[optB88-vdW] monoclinic C8H4As2 (space group P2_1/c, monoclinic), at a pressure of 4 GPa: volume per atom = 11.6 A^3/atom
[TM] cubic TlLi3 (space group Fm-3m, cubic): volume per atom = 17.5 A^3/atom [observed: volume 18.55 Å³/atom (diffraction)]